Calculations on CaLa3 (Pm-3m) with PBEsol yield a density ρ of 5.362 g cm⁻³, a mean distance to the closest neighbouring atom of 3.684 angstrom, a lattice parameter a of 5.211 angstrom, a Ca–neighbour distance averaged over the 12 closest atoms of 3.684 angstrom and a La–neighbour distance averaged over the 12 closest atoms of 3.684 angstrom.

Calculations on Ba2NBr (C2/m) with PBEsol yield a calculated electronic band gap of 0.93 eV.

With PBEsol, we obtain for Ga2NP (P3m1) a C33 of 254.2 GPa, a C44 of 51.85 GPa, a Poisson's ratio (Voigt–Reuss–Hill average) of 0.283, an estimated Vickers hardness (empirical correlation) of 8.521 GPa, a v_L (polycrystal) of 6.150 km/s and a transverse acoustic velocity v_T in polycrystalline form of 3.382 km/s.

Calculations on Ga2AlP3 (I-4m2) with PBEsol yield a calculated electronic band gap of 1.47 eV.

Calculations on TaHfC2 (R-3m) with LDA yield a formation enthalpy of -0.90 eV atom⁻¹.

With PET-OMAD-S (machine-learned potential), we obtain for rock-salt ZnS a formation enthalpy of -0.56 eV atom⁻¹. In experiments on ZnS (F-43m), the formation enthalpy is -206 kJ/mol (298 K, thermochemical tables).

With r2SCAN, we obtain for ZrHfC2 (P-6m2) an in-plane ρλ product of 28.60 10⁻¹⁶ Ω m² and a product of resistivity and electron mean free path along the c direction of 16.57 10⁻¹⁶ Ω m².

Calculations on NbRuRhCu (P4mm) with PBE yield a density of electronic states g(E) within roughly 0.2 eV on either side of the Fermi level of 0.447 states/eV per atom and a Fermi-surface average of v_F of 3.971 10⁵ m/s.